MnFeCo₃Pt₃ (No. 166) by r2SCAN (remark: doubtful: it includes the strain energy of another functional's geometry) -> E_form -0.19 eV atom⁻¹
ordered Mo₀.₅W₀.₅S₂ (No. 187) by r2SCAN (remark: doubtful: it includes the strain energy of another functional's geometry) -> E_form -0.94 eV atom⁻¹
Fe₃Co₂ (No. 139) by PBEsol -> E_form -0.02 eV atom⁻¹
L11 NiCu by revPBE (remark: doubtful: it includes the strain energy of another functional's geometry) -> E_form 0.06 eV atom⁻¹
TiO₂ (No. 152) by revPBE (remark: doubtful: it includes the strain energy of another functional's geometry) -> E_form -2.94 eV atom⁻¹; vs measured: TiO2 (phase not stated): formation enthalpy -939.7 kJ/mol (298.15 K)
cotunnite-type ZrO2 (Pnma) by PBEsol -> E_form -3.48 eV atom⁻¹; vs measured: ZrO2 (P21/c): formation enthalpy -1097 kJ/mol, or -3.791 eV/atom (298 K, NIST-JANAF thermochemical tables)
SiGe (I212121) by LDA -> E_form 0.01 eV atom⁻¹
Sc3InAlN5 (C2/c) by r2SCAN+rVV10 (remark: doubtful: it includes the strain energy of another functional's geometry) -> E_form -1.61 eV atom⁻¹
ordered Sn₀.₅Ge₀.₅S₀.₅Se₁.₅ (No. 156) by revPBE+D3(BJ) (remark: doubtful: it relaxed to a cell whose proportions differ from the given one's by over 8%) -> E_form -0.38 eV atom⁻¹
Ca₅As₃H (No. 193) by PBEsol -> E_form -1.14 eV atom⁻¹
SnCdSSe (No. 6) by LDA (remark: doubtful: it includes the strain energy of another functional's geometry) -> E_form -0.45 eV atom⁻¹
rock-salt ZrC by r2SCAN -> E_form -1.07 eV atom⁻¹; vs measured: formation enthalpy -184.6 kJ/mol, or -0.9566 eV/atom (fcc, 298 K)
AlB₂Sb₃ (No. 187) by PBE+D3(BJ) -> E_form 0.57 eV atom⁻¹
Li₄Fe₄As₃Bi (No. 99), ferromagnetically ordered by rVV10 (remark: doubtful: it includes the strain energy of another functional's geometry) -> E_form -0.24 eV atom⁻¹
Cd₃Mg₃SeTe₅ (No. 8) by PET-OMat-S (machine-learned potential) -> E_form -0.72 eV atom⁻¹
Al3B5N6P2 (P3m1) by LDA (remark: doubtful: it includes the strain energy of another functional's geometry) -> E_form -0.31 eV atom⁻¹
GaInNSb (P4/mmm) by PET-OMat-S (machine-learned potential) -> E_form 0.66 eV atom⁻¹
Ga₃PAs₂ (No. 156) by LDA -> E_form -0.33 eV atom⁻¹
TlSe-type InGaTe2 (I4/mcm) by SCAN (remark: doubtful: it includes the strain energy of another functional's geometry) -> E_form -0.28 eV atom⁻¹
NbSiC₂ (No. 156) by MACE-MPA-0 (machine-learned potential) -> E_form 0.07 eV atom⁻¹
In5GaSb6 (P-4m2) by PET-MAD-S 1.6+D3(BJ) (machine-learned potential) -> E_form -0.20 eV atom⁻¹
CdPbSe2 (R-3m) by PBEsol -> E_form -0.50 eV atom⁻¹
Co₂B (No. 140) by PBEsol -> E_form -0.31 eV atom⁻¹
WTaS₃Se (No. 156) by PBE (remark: doubtful: it includes the strain energy of another functional's geometry) -> E_form -0.89 eV atom⁻¹
MnGaB₃O₇ (No. 67) by PBE+U -> E_form -2.53 eV atom⁻¹
GaAl₂N₃ (No. 186) by PBEsol -> E_form -1.22 eV atom⁻¹
SnMoS₂Se₂ (No. 160) by r2SCAN+rVV10 (remark: doubtful: it includes the strain energy of another functional's geometry) -> E_form -0.43 eV atom⁻¹
In6Al2P7As (P3m1) by r2SCAN+rVV10 (remark: doubtful: it includes the strain energy of another functional's geometry) -> E_form -0.41 eV atom⁻¹
Ge₂As₂STe₄ (No. 8) by LDA -> E_form -0.04 eV atom⁻¹
PdBi₂S₆ (No. 12) by rev-vdW-DF2 -> E_form -0.31 eV atom⁻¹
TlZnVO₄ (No. 4) by PBE+U -> E_form -1.99 eV atom⁻¹
Ta2VSi6 (C222) by LAK (remark: doubtful: it includes the strain energy of another functional's geometry) -> E_form -0.34 eV atom⁻¹